Computed values

orthorhombic BaCaZr$_2$O$_6$ (Imm2), under +4.5% shear between [001] and [010] by DFT-LDA → computed band gap 3.6 eV
AlB7N8 (Cmm2) by HSE06@PBE → computed band gap 5.3 eV
KNaPbN2 (P-4m2), +1.5% uniaxial strain along [110] by WC → computed band gap 0.0 eV
trigonal CdZn$_2$S$_2$Se (P3m1), using the MgZn$_2$S$_2$Se cell parameters by DFT (PBEsol) → computed band gap 1.3 eV
tetragonal InGaPAs (P-4m2), biaxially strained by -0.75% in the (001) plane by DFT (PBEsol) → computed band gap 0.4 eV
trigonal InBNP (P3m1) by rSCAN (remark: doubtful: so small a gap may close between the k-points) → computed band gap 0.1 eV
rhombohedral PbCdSe$_2$ (R3m), at 4 GPa by PBEsol+D3(BJ) → computed band gap 0.6 eV
rhombohedral BaPbS$_2$ (R-3m), uniaxially strained by -3% along [11-20] by GW (G0W0@PBE) → computed band gap 2.5 eV
orthorhombic barium titanate (C222$_1$), biaxially strained by +0.8% in the (001) plane by DFT (PBEsol) → computed band gap 2.0 eV [measured: unstrained BaTiO3 (perovskite, P4mm): band gap 3.3 eV (approximate)]
rock-salt LiCl (Fm-3m) by PBE0 → computed band gap 8.7 eV [measured: band gap 9.5 eV (rock-salt, approximate)]
rhombohedral VTaC$_2$ (R-3m) by optB86b-vdW → computed band gap 0.0 eV
monoclinic TaPtTe$_4$ (P2/m), at 6 GPa by PBE+D3(BJ) → computed band gap 0.0 eV
monoclinic MgZn$_2$O$_3$ (Cc), -4.5% axial strain along [001] at fixed cross-section by DFT (PBEsol) → computed band gap 1.6 eV [measured: MgZn2O3 (alloy, P63mc): band gap 3.99 eV (film, optical transmission)]
rhombohedral B$_4$AlNAs$_4$ (R3m) by PBEsol+D3(BJ) → computed band gap 0.6 eV
trigonal CuAl$_5$ (P-3m1), uniaxially strained by -3% along [0001] by DFT-LDA → computed band gap 0.0 eV
SnSi4C5 (R3m) by revPBE → computed band gap 1.1 eV